Simulation summary

ordered Sc0.5Ga0.5N (C2/m); PET-OMat-S (machine-learned potential); E_form: -0.96 eV atom⁻¹
ordered Cd0.4Zn0.6S0.6Se0.4 (R3m), biaxially strained by -0.8% in the (0001) plane; SevenNet-0 (machine-learned potential); elastic strain energy: 0.988 meV/atom; avg. in-plane stress (+ = tension): -0.832 GPa
SnSSe, free-standing 2D crystal; DFT (PBE) (remark: doubtful: the gap is so narrow that the bands may be crossed or inverted); theoretical VBM–CBM gap: 0.12 eV
Y2GeSiO7 (C2/m); DFT (r2SCAN); average electron effective mass: 0.49 m_0
Ti2Si3C5 (R3m); DFT (r2SCAN); E_form: -0.29 eV atom⁻¹
ordered CdSn0.5Ge0.5O3 (R3), biaxially strained by +0.8% in the (0001) plane; HSE06@PBE; theoretical E_g (direct): 2.588 eV
Hg4Zn2Se3Te3 (Pm); PET-OMat-S (machine-learned potential); lowest optical phonon frequency at Γ (imaginary shown as negative): 15.06 cm-1
CuNbO3 (R-3c); B3LYP; theoretical E_g (direct): 1.784 eV; vs lab value: CuNbO3 (C2/m): smallest direct gap 2.09 eV (powder, diffuse reflectance)